How well do first-principles methods describe UH8C6O6 (P-1)?

Volume: calculated: r²SCAN 11.25 Å³/atom; r2SCAN+rVV10 10.19 Å³/atom | expt.: 10.54 Å³/atom (293 K, diffraction)